In experiments on unstrained Se (gray, P3121), the thermal conductivity is 4.52 W/(m K) (along c, 300 K). Within rev-vdW-DF2, trigonal Se ((0001) in-plane biaxial strain of +4.5%) is found to have a lowest zone-centre optic mode frequency (negative when imaginary) of 110.3 1/cm and a c-axis phonon thermal conductivity κph at T = 300 K of 3.410 W/(m·K).

Within vdW-DF, monoclinic Hf2ZrS6 (space group Cm) (+2% [100] uniaxial strain) is found to have a calculated minimum direct band gap of 1.085 eV.

Within HSE06+D3, monoclinic SiSSe (space group C2/m) ((001) in-plane biaxial strain of -4.5%) is found to have an ε⊥ (normal to the (001) plane) of 0.993 %.

Within SevenNet-0+D3(BJ) (machine-learned potential), Hg2SiS4 (space group I-42m) is found to have a C44 of 19.90 GPa, a νH of 0.334, a longitudinal acoustic velocity (polycrystalline average) of 2.900 km/s, a polycrystalline transverse sound velocity of 1.449 km/s and a Debye temperature from elastic constants of 167.8 K.

orthorhombic NbNi2 (space group Immm) was studied in GAM, where its enthalpy of formation equals -0.16 eV atom⁻¹.

trigonal BaSrCd2Zn2 (space group P-3m1) was studied in WC, where its enthalpy of formation equals -0.22 eV atom⁻¹.

hexagonal TiCoGe (space group P63/mmc) was studied in r2SCAN (remark: doubtful: a missing or small moment may come from starting with too little spin, or none), where its density ρ equals 7.524 g/cm^3, its mean nearest-neighbour distance equals 2.483 Å, its lattice parameter along the a axis equals 4.125 Å, its lattice parameter c equals 5.375 Å and its average nearest-neighbor distance at the 14-coordinate Ti site equals 2.728 Å.

Within LDA, monoclinic Ba2Sb2O5 (space group P21/c) (remark: doubtful) is found to have a harmonic mean of the directional hole effective masses of 1.421 m0.

rhombohedral KNa2BiBr6 (space group R3) ((0001) in-plane biaxial strain of -0.8%) was studied in HSE06 (remark: without LO-TO splitting), where its ω_max(Γ) equals 165 1/cm.

orthorhombic Ga6AlAsSb6 (space group Imm2) was studied in r2SCAN, where its enthalpy of formation equals -0.26 eV atom⁻¹.

CdNiSnSe4 (space group I-4) was studied in PBEsol (remark: not the ground state), where its total magnetic moment per atom equals 0.26 μ_B/atom.

tetragonal TaCu3Zn2 (space group P4/mmm) was studied in r²SCAN+SOC, where its calculated band gap Eg equals 0.00 eV.

rhombohedral YWN3 (space group R3c) was studied in MVS, where its calculated minimum direct band gap equals 2.180 eV.

orthorhombic AuP (space group Imma) was studied in OFR2, where its calculated band gap Eg equals 0.58 eV.

Within TM, monoclinic AgAl7 (space group C2/m) (at the lattice parameters of CuAl7) is found to have a calculated band gap Eg of 0.00 eV.

KLi2PS4 (space group I-42m) was studied in r2SCAN, where its harmonic mean of the directional hole effective masses equals 1.221 m0.

monoclinic AuAlS2 (space group C2/c) (+1.5% biaxial strain in (001), no Poisson relaxation) was studied in HSE06, where its calculated minimum direct band gap equals 2.097 eV.

Within r²SCAN+rVV10, tetragonal Ti2Ni (space group I4/mmm) is found to have an electronic density of states near the Fermi level (within about 0.2 eV) of 0.692 states/eV per atom and a mean Fermi velocity ⟨vF⟩ of 3.768 10⁵ m/s.

Ge13C (space group I-4m2) (-1% biaxial strain in the (001) plane) was studied in PET-OMAD-S (machine-learned potential), where its average volume per atom equals 20.7 Å3/atom.

rhombohedral CsTlO2 (space group R3m) was studied in PBEsol (remark: doubtful), where its static dielectric constant ε0 equals 15.7.

When CoNi3 (alloy, Fm-3m) is measured, the ordered moment is 1.9 μB (for Co, neutron diffuse scattering). rhombohedral CoNi3 (space group R-3m) was studied in r2SCAN, where its electronic density of states near the Fermi level (within about 0.2 eV) equals 1.061 states/eV per atom, its mean Fermi velocity ⟨vF⟩ equals 3.466 10⁵ m/s, its spin polarization ratio near the Fermi energy equals -73.69 % and its maximum local spin moment equals 1.940 μ_B.

cubic SrYAl4 (space group F-43m) was studied in SevenNet-l3i5 (machine-learned potential), where its average volume per atom equals 21.8 Å3/atom.

Within PBEsol+D3, trigonal Al3PSb2 (space group P3m1) (pressurized to 1.5 GPa) is found to have a calculated band gap Eg of 0.31 eV.

hexagonal AgHfZn4 (space group P6/mmm) (at the lattice parameters of MgHfZn4) was studied in HSE06, where its electronic density of states near the Fermi level (within about 0.2 eV) equals 0.339 states/eV per atom.